Simulation summary

We ran r²SCAN on the triclinic Li₂TlMnBr₆ (100) surface (P1̄) (15.6 Å film) (remark: doubtful: the cells may differ in a second way, such as a distortion that only some of them made, so their differences needn't come from the stated change) and found that its ionization potential (IP) is 6.73 eV.
We ran HSE06 on the monoclinic Cd₂Hg₂ZnS₅ (010) surface (Cm) (4.1 Å film) and found that its ionization potential (IP) is 6.39 eV.
When the tetragonal Ag₂InBS₄ (100) surface (I4̄) (8.3 Å film) is calculated with HISS, the ionization potential (IP) is 6.24 eV.
When a 2D sheet of rhombohedral ZrS₂ (R3̄m) (5 layers) is calculated with HSE06+D3, the ionization potential (IP) is 7.06 eV. Experiment gives ZrS2 (P-3m1) an ionisation energy of 6.9 eV (single crystal, (001) face, photoemission threshold).
When the monoclinic ordered Cd₀.₂Zn₀.₈Te (010) surface (Cm) (6.5 Å film) is calculated with HSE06, the ionization potential (IP) is 5.75 eV.
When the tetragonal ZnAs₂ (001) surface (P4₃2₁2) (4.8 Å film) is calculated with SCAN+rVV10, the ionization potential (IP) is 5.07 eV.
We ran PBEsol+U on the (010) surface of HgZnS2 (Pmc21) (20.7 Å film) and found that its ionization potential (IP) is 5.72 eV.
When the (100) surface of Cu2InAlTe4 (I-42m) (15.2 Å film) is calculated with HISS, the ionization potential (IP) is 5.13 eV.
We ran r²SCAN on the tetragonal BaPdTe (110) surface (I4₁md) (11.4 Å film) and found that its ionization potential (IP) is 3.40 eV.
When the (010) surface of Sn3Si6C (Imm2) (3.9 Å film) is calculated with HSE06, the ionization potential (IP) is 4.87 eV.
We ran PBEsol on the monoclinic ZnGePAs (010) surface (Cc) (11.8 Å film) and found that its ionization potential (IP) is 5.11 eV.
We ran HSE06 on a (001)-oriented slab of Mg₂ZnO₃ (about 13 Å thick ({100} on the underlying cubic axes)) and found that its ionization potential (IP) is 5.77 eV.
We ran HSE06 on the trigonal Cd₂ZnSe₃ (112̄0) surface (P3m1) (8.4 Å film) and found that its ionization potential (IP) is 6.30 eV.
We ran PBEsol on the rhombohedral KRhTe₂ (112̄0) surface (R3m) (8.2 Å film) and found that its ionization potential (IP) is 3.60 eV.
We ran HSE12 on a (001)-oriented slab of AgBS₂ (about 9 Å thick (on the ordered crystal's own axes), with Se for the outermost S) and found that its ionization potential (IP) is 6.78 eV.
When the orthorhombic ordered Mg₀.₅Zn₀.₅O (100) surface (Pna2₁) (5.7 Å film) is calculated with PBEsol+D3, the ionization potential (IP) is 5.67 eV.